Simulation summary

HfSnTe₃S (Pm, No. 6), two-dimensional structure, 1L; r2SCAN+rVV10 (remark: doubtful); E_vac − E_F 5.43 eV
MgO; HSE06@PBE; calculated lowest direct band-gap energy E_dir 6.193 eV [expt.: band gap 7.8 eV]
diamond (C), (111) surface, slab thickness 18.6 Å, H-passivated; PBE; centre-to-centre vertical distance between the film's highest and lowest atoms other than hydrogen 16.97 Å; closest contact distance among atoms other than hydrogen 1.537 Å
NbP (I4₁md, No. 109), (110) surface, 7.0 Å thick film; PET-MAD-S 1.6+D3(BJ) (machine-learned potential); E_surf 2.63 J/m^2
NiPS₃, neutral P-site vacancy in a sheet, cell size N_atoms = 30; r²SCAN (remark: doubtful); calculated occupied-unoccupied gap 0.000 eV
InGaAsBi (R3m, No. 160); HSE06+D3(BJ)-ATM; calculated energy band gap 0.00 eV
ZrPtSi₂ (Pmc2₁, No. 26), (010) surface, 6.9 Å thick film; PBEsol; avg. NN distance r_NN 2.506 Å; extent of the slab's atomic coordinates along the surface normal 5.886 Å; smallest interatomic separation 2.467 Å
Sn4S7Se (P3m1); r2SCAN+D3(BJ) (remark: doubtful: it includes the strain energy of another functional's geometry); formation energy from the elements -0.58 eV per atom
CuPt-ordered Ga₀.₅Al₀.₅As; PBE+D3 (remark: doubtful: it includes the strain energy of another functional's geometry); formation energy from the elements -0.42 eV per atom
MoCoSi (F4̄3m, No. 216); PBEsol (remark: doubtful); density of states within about 0.4 eV of the Fermi energy 1.046 states/eV per atom; spin polarization near the Fermi level 32.58 %
TaWTe₄ (P6̄m2, No. 187); LDA; density of states within about 0.4 eV of the Fermi energy 0.445 states/eV per atom
CuSe2 (Pnnm), (001) surface, 9.5 Å film; r²SCAN; calculated energy band gap 0.00 eV [expt.: bulk CuSe2 (phase not stated): band gap 0 eV (a metal, no gap)]
beta-InCl (Cmcm), neutral Cl vacancy, 24-atom cell; PBE; average outward relaxation of the first-neighbor shell around the defect -0.204 Å; maximum displacement of a host atom from its unrelaxed position 0.506 Å
InBP₂ (P3m1, No. 156), (112̄0) surface, 7.3 Å thick film; PET-MAD-S 1.6 (machine-learned potential); E_surf 0.22 J/m^2
Gd₂O₂Se (P3̄m1, No. 164); PBEsol; length of lattice vector a 3.852 Å; lattice constant c 6.814 Å [expt.: a = 3.891, c = 6.883 Å (single crystal, single-crystal diffraction)]
ZrSSe, two-dimensional structure; r²SCAN (remark: doubtful); E_vac − E_VBM 6.12 eV